Simulation summary

With rev-vdW-DF2, we obtain for L12 Pt3In (space group Pm-3m) (+1.5% strain applied along the [111] axis) a mean atomic volume of 16.4 Å³ per atom. Measurements on unstrained Pt3In (Pm-3m) find a volume of 15.86 Å³/atom (diffraction).

With DFT (PBEsol), we obtain for BaMnGe (space group P4/nmm) a mean atomic volume of 27.1 Å³ per atom. In the lab, BaMnGe (P4/nmm) shows a volume of 26.93 Å³/atom (diffraction).

Calculations on AlSnSbTe4 (space group R3m) with optPBE-vdW yield a mean atomic volume of 32.0 Å³ per atom.

Calculations on PbTiF6 (space group Fm-3m) with r2SCAN+rVV10+SOC yield a mean atomic volume of 20.0 Å³ per atom.